Computed values

Compound & Symmetry & System & observed & Theory & Remark & Result \\
\hline
Al1 Ga1 Yb1 & No. 164 & U: 5, valence: 2 & - & r²SCAN+U, with Yb²⁺ and U = 5 eV & - & r2SCAN+U energy of the highest occupied 4f state -0.9 eV \\
C1 Sc1 Tc3 & No. 221 & wavelength: 633, thickness: 10 & - & DFT-PBEsol & - & plasma energy (minimum over polarisation directions) 5.01 eV; ratio of the second-largest to the largest principal plasma energy 1; optical reflectivity at a wavelength of 633 nm 44 %; −Re(ε)/Im(ε) at a wavelength of 633 nm 0.00; L* 75; a* (redness/greenness) -2 \\
As1 B1 F7 Rb1 & No. 146 & - & - & hybrid DFT (HSE06) & - & theoretical band gap 8.07 eV \\
Ca1 Li2 S4 Sn1 & No. 121 & - & - & hybrid DFT (HSE06) & - & theoretical band gap 3.51 eV \\
Ac3 Pt5 & No. 189 & - & - & PBEsol with the coupling to phonons & - & electronic heat capacity coefficient γ$_{el}$ 9.74 mJ/(mol K²) \\
Ba1 Pd1 Sb1 & No. 194 & - & - & DFT (r2SCAN) & - & formation enthalpy -1.03 eV atom⁻¹ \\
F4 Pd1 Sr1 & No. 140 & - & - & DFT (r2SCAN) & - & atomic volume 15.1 Å^3/atom \\
LiVWO6 & R3 & - & - & r²SCAN+rVV10 & - & atomic volume 10.7 Å^3/atom \\
In1 Li2 Na1 & No. 225 & - & - & a learned potential, quasi-harmonic to first order, on a structure that the potential relaxed and DFT didn't & - & average linear thermal expansion coefficient at 300 K (machine-learning potential) 34.7 ×10⁻⁶ K⁻¹; mean Grüneisen constant at 300 K using a machine-learned force field 1.41; thermal pressure coefficient αK_T at 300 K (MLIP) 2.53 MPa/K; MLIP-predicted coefficient of thermal expansion α$_{a}$ at 300 K 34.7 ×10⁻⁶ K⁻¹; coefficient of thermal expansion in the b direction at 300 K calculated with a machine learning interatomic potential 34.7 ×10⁻⁶ K⁻¹; linear thermal expansion coefficient α$_{c}$ at 300 K calculated with a machine learning interatomic potential 34.7 ×10⁻⁶ K⁻¹ \\
Ge3 Nb12 Sb1 & No. 202 & - & - & DFT (r2SCAN) & - & ρ(300 K) for 8 nm × 8 nm wire from r2SCAN 199.3 μΩ cm \\
Pt2HfGa & I4/mmm & - & - & DFT (r2SCAN) & - & magnetic moment 0.00 μB/atom \\
sodium hydroxide & No. 14 & - & NaOH (orthorhombic, Cmcm): refractive index 1.457 (at 589 nm, least principal value) & r²SCAN, of the electrons alone, at long wavelengths & - & birefringence δ 0.034; index of refraction 1.518 \\
Bi6 Mo1 O12 & No. 148 & temperature: 300 & - & Boltzmann equation in r²SCAN & - & lattice thermal conductivity (κ$_{xx}$ + κ$_{yy}$ + κ$_{zz}$)/3 at 300 K (r2SCAN, BTE) 1.23 W/m-K \\
Li1 Nd1 Pb2 S4 & No. 65 & - & - & hybrid DFT (HSE06) & 4f levels left out & theoretical band gap 1.28 eV \\
As1 La1 O6 Si1 & No. 149 & - & - & DFT (r2SCAN) & - & magnetic moment 0.00 μB/atom \\
K2Hg3Sn2F12 & C2/m & - & - & hybrid DFT (HSE06) & - & theoretical E$_{g}$ (direct) 3.44 eV; theoretical SOC-corrected band gap 3.32 eV \\
Ga1 S1 Si1 & No. 166 & - & - & DFT (r2SCAN) & - & ε$_{∞}$ (r2SCAN) 7.36 \\
cinnabar mercury telluride & - & - & HgTe (phase not stated): band gap 0.0 eV (zero-gap material) & hybrid DFT (HSE06) & - & theoretical band gap 1.25 eV \\
NbBO4 & I-4 & - & NbBO4 (I41/amd): volume 8.81 Å³/atom (diffraction) & DFT (r2SCAN) & - & atomic volume 17.7 Å^3/atom \\
Cl6 Te1 Zn4 & No. 186 & - & - & r²SCAN+rVV10 & - & magnetic moment 0.00 μB/atom \\
Ba2B6O9(OH)4 & P21 & - & - & r²SCAN, of the electrons alone, at long wavelengths & - & index of refraction 1.657; birefringence δ 0.045 \\
La1 P2 Th1 & No. 166 & - & - & PBEsol, Reuss's bound at 300 K & - & bulk modulus in the Reuss approximation at 300 K calculated with the PBEsol functional 95.9 GPa \\
α-LiFeO2-type lithium indium oxide & - & - & - & hybrid DFT (HSE06) & - & theoretical E$_{g}$ (direct) 4.15 eV; density ρ 5.84 g cm⁻³; ΔE vs. competing phases -36 meV atom⁻¹ \\
Ag4 Br1 Cu1 I4 & No. 82 & - & - & hybrid DFT (HSE06) & - & theoretical E$_{g}$ (direct) 2.37 eV \\
Ac1 Cd1 O1 P1 & No. 129 & temperature: 300 & - & Boltzmann equation in PET-OMat (on a structure that the potential relaxed and DFT didn't) & - & Λ$_{50}$ at 300 K (phonon BTE, MLIP) 21.8 nm \\
As1 Bi1 Ge1 O6 & No. 149 & - & - & hybrid DFT (HSE06) & - & theoretical band gap 4.10 eV \\
half-Heusler HfPtSn & - & - & - & DFT (r2SCAN) & - & density ρ 12.80 g cm⁻³; ΔE vs. competing phases -231 meV atom⁻¹; cohesion energy 6.19 eV atom⁻¹ \\
S2 Se1 Ta1 & No. 11 & - & - & vdW-DF3-opt2 & - & density ρ 6.94 g cm⁻³; ΔE vs. competing phases 13 meV atom⁻¹; density of states at the Fermi level 0.19 per eV per atom \\
La1 Pd1 Sb1 & No. 186 & - & - & PBEsol, Reuss's bound at 300 K & - & bulk modulus in the Reuss approximation at 300 K calculated with the PBEsol functional 75.7 GPa \\
Ge1 Se4 Zn2 & No. 121 & - & - & DFT (r2SCAN) & - & effective hole mass m$_{h}$* along the direction of largest mass 0.94 m₀; splitting between the top two valence bands at the VBM 0.19 eV; minimum energy separation to the next conduction band for states near the CBM 1.18 eV; minimum splitting between the top two valence bands near the VBM 0.00 eV \\
NaOCN & R3m & - & - & G0W0 from r²SCAN & - & minimum direct G0W0 band gap (r2SCAN starting point) 8.46 eV; lowest direct bandgap relative to the fundamental bandgap (one-shot GW from r2SCAN) 0.20 eV \\
rock-salt sodium fluoride & - & - & exciton binding energy 0.8 eV (Frenkel exciton) & the Bethe-Salpeter equation (on r²SCAN's bands) & - & E$_{b}$^BSE (lowest singlet exciton) 1.972 eV; splitting between the lowest singlet and the lowest bright exciton 0.000 meV; total oscillator strength per unit volume of the lowest-energy bright exciton 10.72 per nm³; singlet–triplet energy gap ΔE$_{ST}$ 220.7 meV \\